formula  space group  case  method  remark  maximum zone-center phonon frequency (no LO-TO splitting) [cm-1]  experimental value
cubic CoAl  P2₁3, #198  -  DFT (PBE)  without LO-TO splitting  403  -
Cd2ZnTe3  Imm2  +0.75% uniaxial strain along [001]  MACE-MPA-0 (machine-learned potential)  without LO-TO splitting  159  -
orthorhombic YIn₃N₄  Cmmm, #65  -  DFT-LDA  without LO-TO splitting  573  -
monoclinic HfZrCl₈  P2, #3  -  PET-OMAD-S+D3(BJ) (machine-learned potential)  without LO-TO splitting  397  -
trigonal HfNb₂V₃N₆  P3m1, #156  -  SevenNet-0 (machine-learned potential)  without LO-TO splitting  688  -
monoclinic Ga₂O₃  C2/c, #15  -  DFT (PBEsol)  without LO-TO splitting  757  Ga2O3 (monoclinic beta, C2/m): highest zone-centre phonon 766.7 cm⁻¹ (single crystal, 300 K, Raman scattering)
tetragonal AlGa₄As₅  I4̄, #82  -  GFN1-xTB (tight binding)  without LO-TO splitting  317  -
trigonal CoNi₂Pd  P3m1, #156  -  MACE-MPA-0 (machine-learned potential)  without LO-TO splitting  267  -
cubic CsPbBr₃  -  -1.5% [110] uniaxial strain  r2SCAN meta-GGA  without LO-TO splitting  96  -
monoclinic MgCdCo₂O₄  Pm, #6  -  MACE-MPA-0 (machine-learned potential)  without LO-TO splitting  524  -
trigonal Y₃C₂Br  P3̄m1, #164  (0001)-plane biaxial strain: +0.75%  DFT-LDA  without LO-TO splitting  541  -
γ-InSe  R3m, #160  (0001)-plane biaxial strain: -0.5%  PET-MAD-S 1.6+D3(BJ) (machine-learned potential)  without LO-TO splitting  236  unstrained InSe (γ (3R), R3m): highest zone-centre phonon 225 cm⁻¹ (single crystal, A1 nonpolar mode, Raman scattering)